Calculated properties

CoSc$_7$I$_{12}$ (R$\bar{3}$, no. 148) was studied in hybrid DFT (HSE06), where its calculated minimum vertical gap between the valence and conduction bands equals 0.80 eV, its calculated energy gap including spin-orbit interaction equals 0.75 eV and its calculated E$_g$^dir (with SOC) equals 0.80 eV. KEuFeH$_6$ (F$\bar{4}$3m, no. 216) was studied in hybrid DFT (HSE06), where its calculated minimum vertical gap between the valence and conduction bands equals 2.26 eV. Within hybrid DFT (HSE06), CaLaNpO$_6$ (P$\bar{3}$1c, no. 163) is found to have a calculated minimum vertical gap between the valence and conduction bands of 3.03 eV, a calculated energy gap including spin-orbit interaction of 2.68 eV and a calculated E$_g$^dir (with SOC) of 2.68 eV. Nd$_3$CuGeSe$_7$ (P6$_3$, no. 173) was studied in r²SCAN+rVV10 (remark: 4f levels left out), where its calculated minimum vertical gap between the valence and conduction bands equals 1.56 eV. CuFeIrO$_6$ (P$\bar{3}$1c, no. 163) was studied in hybrid DFT (HSE06), where its calculated minimum vertical gap between the valence and conduction bands equals 0.67 eV. Within hybrid DFT (HSE06), Y$_3$CuSiSe$_7$ (P6$_3$, no. 173) is found to have a calculated minimum vertical gap between the valence and conduction bands of 2.67 eV and a calculated energy gap including spin-orbit interaction of 2.36 eV. C$_{18}$H$_{11}$ClN$_2$S (P$\bar{1}$, no. 2) was studied in hybrid DFT (HSE06), where its calculated minimum vertical gap between the valence and conduction bands equals 3.63 eV and its calculated energy gap including spin-orbit interaction equals 3.57 eV. Within r²SCAN+U, Cr$_4$O(PO$_4$)$_2$ (P2$_1$/c, no. 14) is found to have a calculated minimum vertical gap between the valence and conduction bands of 1.71 eV. Cu$_2$HgSnS$_4$ (I$\bar{4}$2m, no. 121) was studied in hybrid DFT (HSE06), where its calculated minimum vertical gap between the valence and conduction bands equals 0.69 eV, its calculated energy gap including spin-orbit interaction equals 0.69 eV and its calculated E$_g$^dir (with SOC) equals 0.69 eV. Experimentally, it has a band gap of 0.83 eV (powder, UV/Vis/NIR diffuse reflectance) and a band gap of 0.9 eV (powder, diffuse reflectance). Within hybrid DFT (HSE06), K$_2$MnSnI$_6$ (R$\bar{3}$, no. 148) is found to have a calculated minimum vertical gap between the valence and conduction bands of 2.65 eV and a calculated energy gap including spin-orbit interaction of 2.50 eV. Within hybrid DFT (HSE06), CuInS$_2$ (copper indium sulfide) (Pnma, no. 62) is found to have a calculated minimum vertical gap between the valence and conduction bands of 1.29 eV and a calculated energy gap including spin-orbit interaction of 1.28 eV. Measurements on CuInS2 (chalcopyrite, I-42d) find a band gap of 1.5 eV. Measurements on CuInS2 (phase not stated) find a band gap of 1.45 eV (photocathode material). Within hybrid DFT (HSE06), AgIrSbO6 (P-31c) is found to have a calculated minimum vertical gap between the valence and conduction bands of 0.45 eV.